* C15 HfW₂, -0.5% uniaxial strain along [111]: PBE average volume per atom 18.4 Å^3/atom [experimental value: unstrained HfW2 (Fd-3m): volume = 18.23 Å³/atom (diffraction)]
* β-cristobalite SiO2 (space group I-42d), -4.5% biaxial strain in the (110) plane: optB88-vdW average volume per atom 13.3 Å^3/atom [experimental value: unstrained SiO2 (P3221): volume = 12.55 Å³/atom (diffraction)]
* AlBN₂ (space group #8): r2SCAN+rVV10 average volume per atom 8.9 Å^3/atom
* antifluorite disodium sulfide, -1% biaxial strain in the (001) plane: PBEsol average volume per atom 22.5 Å^3/atom [experimental value: unstrained Na2S (Fm-3m): volume = 23.39 Å³/atom (diffraction)]